Simulation summary

r²SCAN0 predicts that trigonal SrMn2As2 in P-3m1, trigonal has a volume of 24.0 Å³ per atom.
revPBE+D3 gives monoclinic KCu3S2 in C2/m, monoclinic a volume of 16.7 Å³ per atom. Experimentally, it has a volume of 18.23 Å³/atom (diffraction).
r²SCAN-L predicts that rhombohedral antimony triiodide has a volume of 45.0 Å³ per atom. Experimentally, it has a volume of 42.20 Å³/atom (diffraction).
PET-OMat (a learned potential that was trained on PBE), at its own relaxed structure and not DFT's predicts that Heusler Pd2HfAl has a volume of 16.6 Å³ per atom.